DFT results

MACE-MPA-0 (machine-learned potential) predicts that Cd6S2Se3Te (P31m, no. 157) (+2.4% [0001] uniaxial strain) has a volume per atom of 30 Å3/atom.
GGA-PBE predicts that Ag3Cu3N2 (P-4m2, no. 115) (+0.75% [110] uniaxial strain) has a volume per atom of 17 Å3/atom.
optB88-vdW gives MnCl2 (C2/m, no. 12) a volume per atom of 23 Å3/atom.
PET-MAD-S 1.6 (machine-learned potential) gives beta-tridymite SiO2 (P63/mmc) a volume per atom of 17 Å3/atom. Experiment gives it a volume of 15.23 Å³/atom (diffraction).
GGA-PBEsol gives wurtzite ZnSe (P63mc) a volume per atom of 22 Å3/atom. Experimentally, it has a volume of 22.39 Å³/atom (diffraction).
CHGNet 0.3.0 (machine-learned potential) predicts that Sc2AlIn3N6 (P1) (+1.5% biaxial strain in the (010) plane) has a volume per atom of 15 Å3/atom.
r²SCAN+D3(BJ) gives TlGaSeTe (R3m, no. 160) a volume per atom of 30 Å3/atom.
GGA-PBEsol predicts that W3MoO12 (I4mm) (-0.75% biaxial strain in the (100) plane) has a volume per atom of 14 Å3/atom.
GGA-PBEsol gives NiHgF3 (Pm-3m, no. 221) (AFM, alternating (110) planes) a volume per atom of 13 Å3/atom.
PET-OMat-S (machine-learned potential) predicts that MnFePd2 (Pmmm, no. 47) has a volume per atom of 13 Å3/atom.
LDA gives ordered GaSb0.8As0.2 (R3m, no. 160) a volume per atom of 27 Å3/atom.
rigid-ion Morse (force field) predicts that Sr2TiSnO6 (Fm-3m, no. 225) (+1% [110] uniaxial strain) has a volume per atom of 13 Å3/atom.